Computed values

With r2SCAN+D3(BJ), we obtain for C$_{6}$Cl$_{2}$N$_{2}$S$_{4}$ [P2$_{1}$/c, No. 14] (under 2 GPa) a volume per atom of 15.0 A^3/atom. Experimentally, C6Cl2N2S4 (P21/c) at ambient pressure has a volume of 16.90 Å³/atom (293 K, diffraction).
With mBEEF, we obtain for α-Sr2VO4 [I4/mmm] (+0.75% biaxial strain in the (001) plane) a density of electronic states g(E) within roughly 0.2 eV on either side of the Fermi level of 0.335 states/eV per atom, an electron spin polarization in an energy window around E$_{F}$ of 99.91 % and a highest spin moment of any atom of 1.055 μ_B.